Compound	Symmetry	System	Theory	V/N [Å³ per atom]	experiment
C3Si	P3m1	-	DFT (PBE)	8.2	-
WRe	Cmmm	-2% biaxial strain in the (100) plane	SevenNet-l3i5 (machine-learned potential)	15.5	-
silicon diselenide	C2	-1% biaxial strain in the (001) plane	PET-OMAD-S (machine-learned potential)	30.1	unstrained SiSe2 (Ibam): volume = 28.28 Å³/atom (diffraction)
HfZrTa<sub>3</sub>NbC<sub>6</sub>	Cm	+1.5% uniaxial strain along [001]	DFT (PBEsol)	11.5	-
bcc tantalum metal	-	+0.5% biaxial strain in the (001) plane	EAM (force field)	18.1	unstrained Ta (Im-3m): volume = 18.06 Å³/atom (diffraction)
ordered Sn<sub>0.75</sub>Ge<sub>0.25</sub>Se	Pm	-1% biaxial strain in the (001) plane	r2SCAN+rVV10	25.9	-
ordered CdSe<sub>0.2</sub>Te<sub>0.8</sub>	I4/mmm	at 1 GPa	DFT (PBEsol)	25.7	-
AlBNSb	P-6m2	-	PBE+D3(BJ)	16.0	-
NaMoSe<sub>3</sub>	Pm-3m	-	DFT (LDA)	23.7	-
SnSiO4	Cmmm	+0.8% uniaxial strain along [100]	PBE+D3	10.3	-
MoB2	P63/mmc	+2.25% uniaxial strain along [1-100]	DFT (PBEsol)	9.1	unstrained MoB2 (P6/mmm): volume = 8.27 Å³/atom (diffraction)
monoclinic NaCo2F7	C2/c	-	PBE+U	12.6	-
ordered InSe<sub>0.5</sub>S<sub>0.5</sub>	P-6m2	+1.6% biaxial strain in the (0001) plane	SevenNet-l3i5+D3(BJ) (machine-learned potential)	28.7	-
Sn2Sb2Se5	Cm	-2% uniaxial strain along [100]	SevenNet-0 (machine-learned potential)	29.4	-
Ta<sub>2</sub>VN<sub>3</sub>	P-6	-1.5% biaxial strain in the (0001) plane	DFT (PBEsol)	10.3	-
MgTiSc<sub>2</sub>	Pmm2	at 8 GPa	PET-OMat-S (machine-learned potential)	19.6	-